Calculated properties

CdMnS2 (space group Cm, monoclinic)
functional: HSE
maximum spin magnetic moment on a single atom: 4.408 μB

KNi2Te2 (space group I4/mmm, tetragonal)
functional: HSE
remark: doubtful: it relaxed to a cell whose proportions differ from the given one's by over 8%; without LO-TO splitting
highest phonon wavenumber at q = 0 (without LO–TO splitting): 206 1/cm

Re5Fe (space group Cmmm, orthorhombic), fixed Mn5Fe cell
functional: GGA-PBEsol
remark: doubtful: two programs disagree under PBEsol
average DOS within approximately ±0.2 eV of the Fermi level: 0.729 states/eV per atom

Li3AsO4 (space group P-43n)
functional: PBE0-1/3
calculated E_g: 7.6 eV

Kr (space group Fm-3m), at 8 GPa
functional: HSE06+D3
volume per atom: 29 Å³ per atom

Na2ScBiSe2S2 (space group P2/m)
functional: HSE
density ρ: 4.594 g cm⁻³
nearest-neighbor distance averaged over all atoms: 2.756 Å
length of lattice vector a: 6.959 Å
lattice constant b: 3.980 Å
unit-cell edge length c: 7.221 Å
cell angle beta (conventional cell): 109.3 degrees

TiCrAl6 (space group P4/mmm, tetragonal)
functional: r²SCAN
remark: doubtful
orbital contribution to the magnetic moment of the most magnetic element: -0.003 μB

C16H22Br6F2As2Sn (space group P-1, triclinic)
functional: SevenNet-l3i5+D3(BJ) (machine-learned potential)
bulk modulus K: 9 GPa

Ca4SnSiO8 (space group Cmmm, orthorhombic)
functional: mBEEF
calculated E_g: 4.3 eV

BaIr (space group Pnma, orthorhombic)
functional: MACE-MPA-0 (machine-learned potential)
formation enthalpy: -0.2 eV per atom

Sn4Se3Te, 2D form, +0.75% in-plane biaxial strain
functional: GLLB-SC
remark: doubtful
conduction-band effective mass: 0.18 mₑ

RbKSc2S4 (space group P-6m2, hexagonal)
functional: TM
calculated minimum direct band gap: 2.694 eV

Mo2SSe3 (space group Pmm2, orthorhombic)
functional: GFN1-xTB (tight binding)
remark: doubtful: it relaxed to a cell whose proportions differ from the given one's by over 8%
calculated E_g: 0.9 eV

Nb3Te2 (space group I4/mmm, tetragonal), -0.75% strain applied along the [110] axis
functional: rev-vdW-DF2
volume per atom: 22 Å³ per atom

rutile SnO2 (space group P42/mnm), +0.8% uniaxial strain along [110]
functional: r2SCAN+rVV10
calculated E_g: 1.8 eV
measured: unstrained SnO2 (P42/mnm): band gap 3.6 eV (bulk)

Zr2PtNi3Si4 (space group P-4m2, tetragonal)
functional: GGA-PBEsol
remark: without LO-TO splitting
highest phonon wavenumber at q = 0 (without LO–TO splitting): 467 1/cm

Sn2Ge7Si (space group Cm)
functional: r²SCAN
volume per atom: 25 Å³ per atom

RbPbBr3 (space group Pnma), on the lattice of CsPbBr3
functional: HSE06@PBE
calculated minimum direct band gap: 3.836 eV

MgGeO3 (space group P2_1/m, monoclinic), pressure: 3 GPa
functional: HSE06+D3
calculated minimum direct band gap: 5.357 eV
measured: MgGeO3 (Pbca) at ambient pressure: optical gap 5.68 eV (polycrystal, 295 K, diffuse reflectance)

Si7Ge2Sn5 (space group R3m, rhombohedral), pressure: 2 GPa
functional: r²SCAN
(V − V_0)/V_0: -2.748 %

CsCl-type CoFe, ε_biax = +1.5% in the (110) plane
functional: HSEsol
calculated E_g: 0.0 eV
measured: unstrained CoFe (phase not stated): band gap 0 eV (metallic, no gap)

Mo2S2SeTe (space group P3m1, trigonal), ε_biax = -1% in the (0001) plane
functional: r2SCAN+D3(BJ)
volume per atom: 20 Å³ per atom

InGaS3 (space group P6_3/mmc, hexagonal)
functional: MACE-MPA-0 (machine-learned potential)
formation enthalpy: -0.5 eV per atom

B2 TiAu, pressure: 2.5 GPa
functional: MS0
volume per atom: 17 Å³ per atom
measured: TiAu (Pm-3m) at ambient pressure: volume 17.23 Å³/atom (diffraction)